Calculated properties

indium(III) antimonide (InSb) [No. 12] | PBEsol+D3 | ΔEf: 0.06 eV/atom; vs experimental value: InSb (F-43m): formation enthalpy = -30.5 kJ/mol
HgInPTe [No. 160] | r²SCAN+D3(BJ) (remark: doubtful: it includes the strain energy of another functional's geometry) | ΔEf: -0.23 eV/atom
Ni2CuSe6 [C2/m] | LDA (remark: doubtful: it includes the strain energy of another functional's geometry) | ΔEf: -0.19 eV/atom
CaSn2ZnO4 [No. 44] | SevenNet-l3i5+D3(BJ) (machine-learned potential) | ΔEf: -1.62 eV/atom
PdAu2AgIn2 [No. 160] | MS-B86bl (remark: doubtful: it includes the strain energy of another functional's geometry) | ΔEf: -0.13 eV/atom
La2AgAuIn4 [No. 38] | HSE06 | ΔEf: -0.60 eV/atom
Fe2Au5Si [No. 55] | LDA (remark: not the ground state; doubtful: it includes the strain energy of another functional's geometry) | ΔEf: 0.23 eV/atom
Mn6C [No. 162] | MS-PBEl | ΔEf: 0.23 eV/atom
ScCuPb [P63mc] | HSE06 | ΔEf: -0.43 eV/atom
Hf4Si2CN [No. 164] | HSE06 | ΔEf: -0.99 eV/atom
ordered Sn0.25Ge0.75 [No. 160] | vdW-DF3-opt2 (remark: doubtful: it includes the strain energy of another functional's geometry) | ΔEf: 0.05 eV/atom
BaLi4P2 [No. 166] | LDA (remark: doubtful: it includes the strain energy of another functional's geometry) | ΔEf: -0.88 eV/atom
Ba2PdS [No. 74] | HSE06 | ΔEf: -1.40 eV/atom
HfNb2P [Cmcm] | MACE-MPA-0 (machine-learned potential) | ΔEf: -0.75 eV/atom
ordered LaP0.2As0.8 [No. 71] | PBEsol | ΔEf: -1.54 eV/atom
Ca3Cr2O7 [I4/mmm] | PBEsol (remark: not the ground state) | ΔEf: -2.56 eV/atom